HSE06 predicts that Cu4Dy4K2Se9 (space group C2/m) (remark: 4f levels left out) has a theoretical band gap of 1.55 eV.

r2SCAN predicts that Al2GeMn3 (space group P4/mmm) has a shear modulus of 55 GPa and an elastic modulus of 138 GPa.

r2SCAN gives BiLiRh (space group P4/nmm) a shear modulus of 21 GPa and an elastic modulus of 56 GPa.

r2SCAN predicts that GeMnPd (space group Pnma) (remark: the magnetic order is undecided) has a largest atomic magnetic moment of 3.95 Bohr magnetons, a magnetization of 0.00 T, an unsigned degree of spin polarisation at EF of 0.00 % and an energy advantage of parallel spin alignment over the best alternative arrangement of -3 meV per magnetic atom. Experiment gives GeMnPd (P-62m) a net moment of 1.17 μB/atom (at 6 K).

r2SCAN gives the (010) facet of CoErGe2 (space group Cmcm) a r2SCAN molecular adsorption energy of H2 of -0.16 eV.

HSE06 gives CaO3Sn2 (space group Pnma) a theoretical smallest direct gap of 2.18 eV.

r2SCAN gives Nb3SnC (space group Cmcm) a ΔEf of -0.42 eV per atom.

HSE06 predicts that O4STe (space group Cc) has a net magnetic moment μ of 0.00 μ_B/atom.

r2SCAN+rVV10 predicts that Na3S8Sn4 (space group C2/m) has a ΔEf of -0.78 eV per atom.

r2SCAN gives Ti2VC3 (space group Pnma) a ΔEf of -0.83 eV per atom.

r2SCAN predicts that the (112) facet of CaNbPd6 (space group P4/mmm) has a work function Φ of 4.22 eV.

r2SCAN+rVV10 predicts that the (010) facet of OsSSb (space group P2_1/c) has an ionisation energy of 5.00 eV.

r2SCAN gives Li2OSb2Ti2 (space group I4/mmm) a largest atomic magnetic moment of 0.52 Bohr magnetons, a magnetization of 0.00 T, an unsigned degree of spin polarisation at EF of 0.00 % and an energy advantage of parallel spin alignment over the best alternative arrangement of -30 meV per magnetic atom.

r2SCAN gives Pt as a dilute alloying solute in ordered Hf1.5Zr0.5N (space group C2/m) a Pt solution enthalpy of 0.33 eV, an enthalpy of solution of Pt at saturation of 2.96 eV and a change in crystal volume on incorporating a single platinum impurity of 19.6 Å³.

r2SCAN predicts that Pd4ZnIn3 (space group P4/mmm) has a bulk modulus B0 of 139 GPa.

r2SCAN gives dolomite-type B2O6SnSr (space group R-3) a separation between the STH level and the top of the valence band of 2.21 eV and a STH binding energy of 0.84 eV.